First-principles data

compound & symmetry & experimental value & functional & volume [Å³ per atom] \\
\hline
Hf$_{9}$Ti$_{3}$Ga$_{4}$N$_{2}$ & I4mm & - & DFT (r2SCAN) & 17 \\
FeCo3Pd2 & P-3m1 & - & PET-OMat-S (machine-learned potential) & 13 \\
Sc5SnBi4 & I4/m & - & MACE-MPA-0 (machine-learned potential) & 27 \\
Co$_{4}$Ni$_{3}$Pt$_{2}$Cu & Cm & - & DFT (r2SCAN) & 12 \\
NaAg$_{2}$Cl$_{3}$ & I4/mmm & - & PET-OMAD-S+D3(BJ) (machine-learned potential) & 20 \\
HfZrSn$_{2}$S$_{8}$ & I-4m2 & - & PET-MAD-S 1.6 (machine-learned potential) & 24 \\
Cs2CaSe2 & Ibam & - & DFT (r2SCAN) & 42 \\
MnRh$_{6}$Cd$_{3}$In$_{2}$ & Cmmm & - & DFT (PBEsol) & 16 \\
Sr4MgZnSb4 & Cm & - & SOGGA & 32 \\
beta-tungsten & - & volume = 16.42 Å³/atom (diffraction) & DFT (r2SCAN) & 16 \\
LaUW2B8 & Amm2 & - & DFT (PBEsol) & 11 \\
D019 WCo$_{3}$ & P6$_{3}$/mmc & volume = 11.69 Å³/atom (diffraction) & EAM (force field) & 12 \\
Ba$_{3}$Sr & Cmcm & - & DFT (PBEsol) & 56 \\
YbPd$_{5}$ & P6/mmm & - & DFT (PBEsol) & 17 \\
orthorhombic zinc germanium nitride & - & volume = 11.40 Å³/atom (diffraction) & PET-OMat-S+D3(BJ) (machine-learned potential) & 11 \\
K5LiSb2 & R-3m & - & optB88-vdW & 37 \\